Simulation summary

DFT-PBEsol run on B1 niobium(IV) carbide, Si incorporated on the C sublattice, 12.5% Si finished: unit cell dimension a = 4.541 Å, avg. dopant–NN distance (6 neighbors) = 2.427 Å, ΔV_atom/V_atom = 6.440 %
DFT-r2SCAN run on MgNi2Ga [Fm-3m, no. 225], Mn incorporated on the Mg sublattice, 1 in 8 finished: unit cell dimension a = 5.840 Å, avg. dopant–NN distance (8 neighbors) = 2.482 Å, ΔV_atom/V_atom = -0.427 %
DFT-r2SCAN run on KZnBi [P4/nmm], Ga substituting for Zn, 12.5% Ga finished: unit cell dimension a = 4.797 Å, c-axis lattice parameter = 8.092 Å, avg. dopant–NN distance (4 neighbors) = 2.893 Å, ΔV_atom/V_atom = 1.082 %
DFT-PBE run on WN2 (tungsten dinitride) [Fd-3m, no. 227], Ge incorporated on the N sublattice, 1 in 16 finished: unit cell dimension a = 8.723 Å, avg. dopant–NN distance (2 neighbors) = 2.382 Å, ΔV_atom/V_atom = 5.217 %
DFT-PBE run on NiZnSn2 [P-3m1, no. 164] finished: unit cell dimension a = 4.241 Å, c-axis lattice parameter = 5.073 Å, calculated density = 7.597 g/cm^3, average nearest-neighbour interatomic distance = 2.600 Å, minimum distance between any two atoms = 2.536 Å
DFT-r2SCAN run on Zr2CN [R-3m, no. 166], Ti incorporated on the Zr sublattice, 1 in 14 finished: unit cell dimension a = 3.272 Å, c-axis lattice parameter = 16.07 Å, avg. dopant–NN distance (6 neighbors) = 2.271 Å, ΔV_atom/V_atom = -1.370 %
DFT-r2SCAN run on NbSiC2 [P3m1, no. 156], Zr incorporated on the Nb sublattice (site 1 of 2), 1 in 8 finished: unit cell dimension a = 3.235 Å, c-axis lattice parameter = 10.96 Å, avg. dopant–NN distance (4 neighbors) = 2.163 Å, ΔV_atom/V_atom = 1.042 %
DFT-r2SCAN run on YB2C2 [P4/mbm, no. 127] finished: unit cell dimension a = 5.334 Å, c-axis lattice parameter = 3.588 Å; vs experiment: a = 5.351, c = 3.561 Å (powder X-ray diffraction)
DFT-PBE run on ordered Hf0.5Ti0.5O2 [I-4m2, no. 119], vanadium incorporated on the Ti sublattice, 1 in 5 finished: unit cell dimension a = 3.914 Å, c-axis lattice parameter = 10.08 Å, avg. dopant–NN distance (6 neighbors) = 1.964 Å, ΔV_atom/V_atom = -0.482 %
DFT-PBE run on RuCuAl4 [P4/nmm, no. 129] finished: unit cell dimension a = 4.135 Å, c-axis lattice parameter = 11.64 Å, calculated density = 4.550 g/cm^3, average nearest-neighbour interatomic distance = 2.521 Å, minimum distance between any two atoms = 2.506 Å
rVV10 run on WMoSTe3 [P3m1, no. 156], Bi incorporated on the Mo sublattice, 1 in 4 finished: unit cell dimension a = 3.497 Å, c-axis lattice parameter = 14.39 Å, avg. dopant–NN distance (6 neighbors) = 3.083 Å, ΔV_atom/V_atom = 5.485 %
DFT-r2SCAN run on BaTaO3 [Pm-3m, no. 221] finished: unit cell dimension a = 4.096 Å
DFT-PBEsol run on CdZnSeTe [P3m1, no. 156] finished: unit cell dimension a = 4.263 Å, c-axis lattice parameter = 7.133 Å, calculated density = 5.685 g/cm^3, average nearest-neighbour interatomic distance = 2.587 Å, Cd–neighbour distance averaged over the 4 closest atoms = 2.714 Å
DFT-PBEsol run on Sn5SiGe6 [P3m1, no. 156], Sb incorporated on the Ge sublattice (site 1 of 6), 16.7% Sb finished: unit cell dimension a = 4.303 Å, c-axis lattice parameter = 21.34 Å, avg. dopant–NN distance (4 neighbors) = 2.786 Å, ΔV_atom/V_atom = 4.644 %
DFT-PBE run on tetragonal PdO [P42/mmc] finished: unit cell dimension a = 3.088 Å, c-axis lattice parameter = 5.407 Å; vs experiment: a = 3.043, c = 5.337 Å (tetragonal, 1968 measurement)
DFT-PBE run on HfTi2N3 [P-3m1, no. 164] finished: unit cell dimension a = 3.093 Å, c-axis lattice parameter = 7.495 Å, calculated density = 8.456 g/cm^3, average nearest-neighbour interatomic distance = 2.166 Å, minimum distance between any two atoms = 2.138 Å
DFT-PBEsol run on BaSrTi2O6 (BST 50/50) [Pm, no. 6] finished: unit cell dimension a = 3.923 Å, lattice constant b = 7.842 Å, c-axis lattice parameter = 3.970 Å
DFT-PBE run on NbVN2 [Pmma, no. 51] finished: unit cell dimension a = 5.378 Å, lattice constant b = 2.899 Å, c-axis lattice parameter = 5.005 Å
DFT-r2SCAN run on matlockite-type SrFCl [P4/nmm, no. 129], Br incorporated on the Cl sublattice, 1 in 8 finished: unit cell dimension a = 4.142 Å, c-axis lattice parameter = 7.031 Å, avg. dopant–NN distance (13 neighbors) = 3.322 Å, ΔV_atom/V_atom = 1.391 %
DFT-PBEsol run on kesterite Cu2ZnSnSe4 [I-4], Pb substituting for Sn, 1 in 4 finished: unit cell dimension a = 5.684 Å, c-axis lattice parameter = 11.35 Å, avg. dopant–NN distance (4 neighbors) = 2.707 Å, ΔV_atom/V_atom = 0.796 %
PBE+D3(BJ) run on In4TeSeS2 [R3m], Sb substituting for Te, 1 in 4 finished: unit cell dimension a = 3.997 Å, c-axis lattice parameter = 49.98 Å, avg. dopant–NN distance (3 neighbors) = 2.838 Å, ΔV_atom/V_atom = -0.792 %
DFT-r2SCAN run on Zr2Mo2C3Si [P63mc], Sc substituting for Zr (6-fold site), 8.33% Sc finished: unit cell dimension a = 3.199 Å, c-axis lattice parameter = 23.18 Å, avg. dopant–NN distance (6 neighbors) = 2.310 Å, ΔV_atom/V_atom = -0.314 %
DFT-PBE run on ordered W0.5Mo0.5O3 [P4mm, no. 99] finished: unit cell dimension a = 5.313 Å, c-axis lattice parameter = 4.107 Å
DFT-PBE run on GaAlSb2 [P-4m2] finished: unit cell dimension a = 4.401 Å, c-axis lattice parameter = 6.221 Å, calculated density = 4.688 g/cm^3, average nearest-neighbour interatomic distance = 2.695 Å, Sb–neighbour distance averaged over the 4 closest atoms = 2.695 Å